Computed values

Task: estimate the TPSS result for Ga5SbN4As2 (space group P3m1) (remark: doubtful: it includes the strain energy of another functional's geometry).
Answer: ΔEf -0.15 eV atom⁻¹

Q: What does GLLB-SC give for GeSi3O8 (space group P2/m) (+2% biaxial strain in the (001) plane, other dimensions held)?
A: The electron effective mass is 0.46 mₑ.

Task: estimate the LDA result for ZnTe (space group P6422) (+2.25% biaxial strain in the (0001) plane) (remark: without LO-TO splitting).
Answer: highest Γ-point phonon frequency 201 cm-1
Experiment gives unstrained ZnTe (F-43m) a highest zone-centre phonon of 176.8 cm⁻¹ (inelastic neutron scattering at room temperature).

Task: estimate the PBE result for beta-RuTa (remark: doubtful: the cell is unstable against strain in DFT).
Answer: C11 123.5 GPa, C12 318.5 GPa and C44 84.08 GPa